hexagonal As<sub>3</sub>S<sub>3</sub>Si<sub>3</sub>TeW<sub>2</sub> (P-6, #174); r²SCAN+rVV10; cell volume per atom: 22 Å3/atom
hexagonal GaIn<sub>2</sub>Pt<sub>3</sub> (P6/mmm, #191); a learned potential, on a structure that the potential relaxed and DFT didn't; MLIP-relaxed volume (no DFT relaxation): 19.24 Å3/atom; MLIP formation energy (MLIP-relaxed structure, no DFT relaxation): -0.507 eV atom⁻¹; MLIP energy above competing phases (MLIP-relaxed structure, no DFT relaxation): 84 meV atom⁻¹
tetragonal Mg<sub>2</sub>O<sub>24</sub>V<sub>6</sub>Zn<sub>7</sub> (I-4, #82); HSE; cell volume per atom: 12 Å3/atom
Fe2TiO5 (C2/c); r²SCAN+U; E<sub>f</sub>: -2.3 eV atom⁻¹; vs observed: Fe2TiO5 (pseudobrookite, Cmcm): formation enthalpy = -1753.5 kJ/mol (298 K)
tetragonal Ga<sub>2</sub>N<sub>4</sub>SnZn (I-4, #82), temperature: 300, grain: 20; Boltzmann equation in PET-MAD, on a structure that the potential relaxed and DFT didn't; relative weight of the Wigner coherence term in κ<sub>lat</sub> at room temperature (BTE with an ML interatomic potential): 0.15 %; MLIP-BTE ratio of four-phonon to total scattering for heat-conducting modes at room temperature: 3.3 %; Λ at κ<sub>cum</sub>/κ<sub>L</sub> = 0.5 (MLP-based phonon BTE, 300 K): 253.8 nm; κ<sub>ph</sub>(300 K) along a from Boltzmann transport with a machine-learned force field: 61.06 W/(m·K); lattice thermal conductivity κ<sub>b</sub> at room temperature from BTE calculations with an ML potential: 61.06 W/(m·K); κ<sub>L</sub> along c at room temperature (MLIP-BTE): 59.52 W/(m·K)
TaRe2B (Cmcm); r²SCAN; bulk modulus: 340 GPa
monoclinic ordered ZrTe<sub>0.25</sub>S<sub>2.75</sub> (Pm, #6); TASK; theoretical energy gap: 0.7 eV
orthorhombic ordered W<sub>0.5</sub>Mo<sub>0.5</sub>S<sub>4</sub> (Amm2, #38), carriers: holes; HSE (remark: or more); maximum effective mass of holes over all directions with the HSE06 hybrid functional: 50 mₑ
tetragonal As<sub>2</sub>Cu<sub>6</sub>Rb (I4/mmm, #139); r²SCAN; electrical resistivity at 300 K: 27 μΩ cm
hexagonal GaN<sub>2</sub>NaSn (10-13) surface (P6<sub>3</sub>mc, #186); r²SCAN (remark: may be polar); specific surface energy: 1.2 J/m2
rhombohedral MnS<sub>4</sub>Sb<sub>2</sub> (R-3m, #166); r²SCAN+rVV10; bulk modulus: 41 GPa
orthorhombic IrNiSi (Pnma, #62); r²SCAN; E<sub>f</sub>: -0.6 eV atom⁻¹
tetragonal As<sub>3</sub>CsO<sub>16</sub>Zr<sub>4</sub> (001) surface (P-42m, #111); r²SCAN (remark: may be polar); specific surface energy: 0.7 J/m2
trigonal PtS<sub>4</sub>Se<sub>4</sub>Sn<sub>3</sub> (P-3m1, #164); r²SCAN+rVV10; E<sub>f</sub>: -0.5 eV atom⁻¹
tetragonal CrO<sub>6</sub>TeZn (P4<sub>2</sub>nm, #102); r²SCAN+U; cell volume per atom: 10 Å3/atom
orthorhombic Ag<sub>2</sub>GeS<sub>3</sub> (Cmc2<sub>1</sub>, #36); r²SCAN; cell volume per atom: 22 Å3/atom; vs observed: volume = 22.06 Å³/atom (diffraction)
BaSr2Ti2GeO9 (P4/mmm); r²SCAN+rVV10; D<sub>calc</sub>: 5.85 g/cc; energy relative to competing phases: 22 meV atom⁻¹; crystal binding energy relative to isolated atoms: 6.21 eV atom⁻¹
cubic C<sub>15</sub>NSi<sub>16</sub> (I-43m, #217); r²SCAN, for the best-conducting or the mean polarisation; lowest plasmon energy for the electric field along the most conductive direction or averaged over directions: 1.24 eV
Sn3GeS4 (R3); r²SCANh; theoretical energy gap: 2.1 eV; vs observed: Ge0.25Sn0.75S (Pnma): band gap = 1.27 eV (nanostructure, diffuse reflectance)
rhombohedral In<sub>6</sub>MoO<sub>12</sub> (0001) surface (R-3, #148); r²SCAN; specific surface energy: 0.7 J/m2
trigonal CS<sub>2</sub>Sc<sub>3</sub> (P-3m1, #164), spin-orbit: if heavy; phonons alone in r²SCAN, at 300 K; phonon contribution to the electrical resistivity at room temperature: 22.35 μΩ cm; electron MFP at room temperature (r²SCAN, incl. SOC correction if any): 8.1 nm
cubic CoGaV<sub>6</sub> (F4<sub>1</sub>32, #210); r²SCAN; bulk modulus: 180 GPa
cubic pyrochlore Bi<sub>2</sub>O<sub>7</sub>Ti<sub>2</sub>; an optimally tuned hybrid (PBE-based, with a spin-orbit correction); offset of the lowest direct gap above the band gap, calculated with the optimally tuned hybrid: 0.00 eV
tetragonal Au<sub>2</sub>CdS<sub>4</sub>Si (I-42d, #122); r²SCANh (remark: without LO-TO splitting); top zone-centre optical mode: 533 cm^-1
Bi3S4Cl (C2/m); r²SCAN; static k value: 32
monoclinic FePdS (P2<sub>1</sub>/m, #11); r²SCAN; D<sub>calc</sub>: 7.52 g/cc; energy relative to competing phases: 218 meV atom⁻¹; crystal binding energy relative to isolated atoms: 4.09 eV atom⁻¹; N(E<sub>F</sub>): 0.32 per eV per atom
monoclinic CsCuHfTe<sub>3</sub> (P2<sub>1</sub>/m, #11); HSE; theoretical energy gap: 0.6 eV
tetragonal Mg<sub>3</sub>P<sub>2</sub>Pd (P-4m2, #115); HSE; theoretical direct gap E<sub>g</sub>^dir: 0.98 eV
ZnGeN2 (Pna21); r²SCAN; cell volume per atom: 11 Å3/atom
hexagonal CTa (P6<sub>3</sub>/mmc, #194); r²SCAN; Debye average elastic wave velocity (v<sub>m</sub>): 4.34 km s⁻¹; fastest elastic wave speed in any crystal direction: 6.66 km s⁻¹; lowest elastic wave velocity along any direction: 3.83 km s⁻¹; Z<sub>ac</sub> (polycrystalline): 95.8 MRayl; amorphous limit of the lattice thermal conductivity at room temperature from the Cahill model: 1.31 W/(m·K)
orthorhombic AlBO<sub>5</sub>Sn (Cmc2<sub>1</sub>, #36); r²SCAN; cell volume per atom: 10 Å3/atom
zincblende BeO, temperature: 300, grain: 20; Boltzmann equation in r²SCAN+rVV10; lattice thermal conductivity (κ<sub>xx</sub> + κ<sub>yy</sub> + κ<sub>zz</sub>)/3 at room temperature (r2SCAN, BTE): 470.58 W/(m·K); lattice thermal conductivity along the least conductive direction at room temperature (BTE, r2SCAN): 470.58 W/(m·K); κ<sub>L</sub>,max/κ<sub>L</sub>,min at room temperature (r2SCAN, BTE): 1.00; average relative linewidth ⟨Γ/ω⟩ at room temperature from the r2SCAN phonon Boltzmann equation: 0.20 %; wave-like tunneling fraction of the lattice thermal conductivity at room temperature from the Boltzmann transport equation with r2SCAN: 0.00 %; direction-averaged lattice thermal conductivity κ<sub>L</sub> for 20 nm grains at room temperature from dispersion-corrected r2SCAN: 65.7 W/(m·K); vs observed: BeO (P63mc): thermal conductivity = 250 W/(m K) (substrate)